ZnCdSSe (R3m, No. 160), (11$\bar{2}$0)-oriented surface, film thickness 8.1 Å
functional: PW91
electron affinity: 4.07 eV

ordered AlP$_{0.5}$As$_{0.5}$ (R3m, No. 160), (11$\bar{2}$0)-oriented surface, film thickness 3.9 Å
functional: LDA
electron affinity: 4.00 eV

TiO$_2$ (Pnma, No. 62), (001)-oriented surface, film thickness 18.1 Å
functional: PBE
electron affinity: 4.12 eV
experiment: TiO2 (phase not stated): electron affinity 4 eV

Y$_2$O$_3$, (100)-cut slab, approximately 11 Å thick, with Se on the outermost O sites
functional: PBEsol
electron affinity: 3.48 eV

w-BN (P6$_3$mc, No. 186), (11$\bar{2}$0)-oriented surface, film thickness 7.6 Å
functional: HSE06
electron affinity: 2.10 eV
experiment: BN (cubic, F-43m): electron affinity -0.3 eV

MgSiN$_2$, (110)-cut slab, thickness ≈ 10 Å, indices referred to the ordered cell, Ge substituted for the outermost Mg
functional: LDA
electron affinity: 3.58 eV

ordered In$_{0.5}$Ga$_{0.5}$Se (Cm, No. 8), isolated sheet, 1 layer thick
functional: PBE+D3(BJ)
remark: doubtful
electron affinity: 4.22 eV

ordered InSe$_{0.5}$S$_{0.5}$ (R3m, No. 160), isolated sheet, 3-layer-thick film
functional: PBE0@PBE
remark: doubtful
electron affinity: 4.05 eV

In$_5$N$_2$P$_3$ (Imm2, No. 44), (100)-oriented surface, film thickness 5.8 Å
functional: PBEsol
electron affinity: 4.41 eV

orthorhombic SnSe (Pnma, No. 62), isolated sheet, 3-layer-thick film
functional: HSE06@PBE
electron affinity: 3.44 eV
experiment: SnSe (orthorhombic (GeS-type, Pnma)): electron affinity 4.03 eV ((100) face, photoemission plus optical absorption)

zincblende BiGa, (110)-oriented surface, film thickness 8.9 Å
functional: PBEsol
electron affinity: 3.99 eV

NbAlO$_4$ (Pnc2, No. 30), (010)-oriented surface, film thickness 11.5 Å
functional: LDA
electron affinity: 4.56 eV

CdTiCl6, sheet
functional: PBE
electron affinity: 5.64 eV

ordered Cd$_{0.5}$Zn$_{0.5}$Se (P3m1, No. 156), (11$\bar{2}$0)-oriented surface, film thickness 6.2 Å
functional: HSE06@PBE
electron affinity: 3.68 eV

α-PbO2-type SnO$_2$ (Pbcn, No. 60), (001)-oriented surface, film thickness 5.3 Å
functional: r2SCAN
electron affinity: 6.47 eV
experiment: SnO2 (P42/mnm): electron affinity 4.8 eV

HgCdSSe (P3m1, No. 156), (11$\bar{2}$0)-oriented surface, film thickness 8.4 Å
functional: HSE06
electron affinity: 4.07 eV